First-principles data

Formula; Space group; Case; Theory; Calculated electronic band gap [eV]; experiment
Zn4Sn2SiGeN8; P1; -1% biaxial strain in the (001) plane; DFT (PBE); 1.21; -
AlGa₂N₃; P3m1; (0001)-plane biaxial strain: +0.5%; PBE+D3(BJ); 2.17; AlGa2N3 (alloy, P63mc): band gap 4.09 eV (film, photoluminescence peak)